Calculated properties

SnZn2O3 (space group Cm, monoclinic) by SevenNet-l3i5 (machine-learned potential) → volume per atom 14.6 A^3/atom
corundum-type In2O3 by rev-vdW-DF2 → computed minimum direct band gap 1.043 eV; vs experiment: In2O3 (bixbyite, Ia-3): band gap 2.9 eV
HfTi2N3 (space group I4/mmm, tetragonal), substitutional zirconium on the hafnium site, 1/5 substitution by PET-MAD-S 1.6 (machine-learned potential) → substitutional energy 0.16 eV
ordered TiSi0.5Ge0.5(010) (space group C2/m, monoclinic), 9.1-Å-thick slab by r2SCAN+rVV10 → workfunction 4.22 eV
GeBi2Te4, substitutional titanium on the bismuth site (site 2 of 2) in a sheet, 1/8 substitution by DFT-PBEsol (remark: doubtful) → workfunction 4.40 eV
inverse spinel MgGa2O4 (space group Imma, orthorhombic), neutral gallium-on-magnesium antisite defect, 28-atom supercell, referenced to the pure elements by r2SCAN+rVV10 (remark: doubtful: it includes the strain energy of another functional's geometry) → E_f 3.92 eV
Nb4WCN4 (space group P3m1), neutral Nb vacancy (site 2 of 4), 40-atom cell, from the pure elements by DFT-r2SCAN → E_f 3.79 eV
NbNO(110) (space group I4_1md, tetragonal), 8.4-Å-thick slab by LAK (remark: doubtful: it includes the strain energy of another functional's geometry) → specific surface energy 1.43 J/m²
Cu2FeSnS4 (space group Fmm2), Ge substituting for Sn, 1 in 4 by PET-OMat-S (machine-learned potential) → substitutional energy 0.13 eV
BiSeI (space group Pnma, orthorhombic) by DFT-HSE06 → computed max. energy gap near EF 2.264 eV, computed energy gap between occupied and unoccupied states 2.264 eV; vs experiment: band gap 1.29 eV (powder, diffuse reflectance)
BiSbSe3 (space group R3m, rhombohedral) by PBE+D3(BJ) → cell length a 4.087 Å, unit cell dimension c 28.36 Å
Sn4S5TeSe2 (space group Cm) by SevenNet-l3i5 (machine-learned potential) → bulk modulus 30 GPa
CdFe2O4 (space group I4_1/amd, tetragonal), substitutional chromium on the iron site, 1/8 substitution by DFT-PBEsol (remark: doubtful: the moment doesn't fit the electron count, so bands are partly filled on this k-mesh) → computed energy gap between occupied and unoccupied states 0.000 eV
wurtzite CuBr by PET-OMAD-S (machine-learned potential) → volume per atom 21.8 A^3/atom; vs experiment: volume 23.77 Å³/atom (diffraction)
alpha-GeTe (space group R3m), (11-20) surface, 8.3 Å film by DFT-PBEsol → computed band gap 0.53 eV; vs experiment: bulk GeTe (R3m): optical gap 0.8 eV (crystalline, approximate absorption edge, probably Burstein-shifted above the true gap)
chalcopyrite CuInTe2(110), 4.4-Å-thick slab by RPBE → specific surface energy 0.19 J/m²
alpha-cristobalite SiO2(100), 7.6-Å-thick slab by DFT-PBE → computed band gap 5.71 eV; vs experiment: bulk SiO2 (quartz, P3121): band gap 9.0 eV (approximate)
Mg2Cu2SnSb (space group Pmn21), (100) surface, 6.5 Å film by DFT-PBEsol → workfunction 4.18 eV
ordered W0.5Mo0.5SSe (space group P-6m2, hexagonal), substitutional fluorine on the sulfur site, 1/8 substitution by r2SCAN+rVV10 (remark: doubtful) → total spin moment ms of the cell 0.125 μ_B, maximum atom-resolved spin moment 0.037 μ_B
NbZrO4 (space group P-4m2, tetragonal), neutral oxygen vacancy (10-fold site), 24-atom supercell, referenced to the pure elements by DFT-PBEsol → E_f 5.02 eV
Hf3Ge2(100) (space group P4/mbm, tetragonal), 7.1-Å-thick slab by DFT-PBEsol → specific surface energy 2.38 J/m²
WMo2Ge6 (space group C222), neutral Mo-on-Ge antisite (next to 5 Ge, 2 Mo and 3 W), 36-atom cell by DFT-PBE → computed energy gap between occupied and unoccupied states 0.000 eV
W4Re3 (space group I4mm, tetragonal) by DFT (LDA) → cell length a 3.114 Å, unit cell dimension c 21.84 Å
PtTe2, (10-10)-oriented film, thickness: approx. 10 Å by DFT-PBEsol → workfunction 4.90 eV
CaCdC2O6 (space group R-3), Ga substituting for C, 1 in 8 by DFT-PBEsol → substitutional energy 2.83 eV
W2Ag (space group P-3m1), (11-20) surface, 6.9 Å film by DFT-r2SCAN → computed band gap 0.00 eV
cristobalite-type BPO4 (space group I-4), neutral O interstitial, 48-atom cell by PBE0@PBE → computed max. energy gap near EF 8.269 eV, computed energy gap between occupied and unoccupied states 8.269 eV
CaAg3 (space group Pm-3m, cubic) by PET-OMat-S (machine-learned potential) → formation energy -0.14 eV per atom
CrMnSe2(10-10) (space group P-3m1, trigonal), 9.9-Å-thick slab by DFT-PBE (remark: not the ground state) → ⟨dNN⟩ 2.609 Å, slab thickness between the outermost nuclei 8.806 Å, separation of the closest pair of atoms 2.592 Å
Ta2O5 (space group Cm, monoclinic) by HSE06@PBE → computed band gap 5.02 eV; vs experiment: Ta2O5 (phase not stated): band gap 4.0 eV
ordered Mg0.8Zn0.2O, (100)-oriented film, ~9 Å slab cut parallel to {211} of the cubic parent structure, with Sn occupying the outermost Mg sites by DFT-PBEsol → VBM depth below vacuum 5.20 eV
Cs2PbGeBr6 (space group I4/m, tetragonal) by PET-OMAD-S (machine-learned potential) → GH 6.13 GPa, VRH Young's modulus 16.83 GPa, maximum phonon frequency at Γ (simulation cell) 159.2 1/cm, Poisson's ratio νH in the Hill approximation 0.372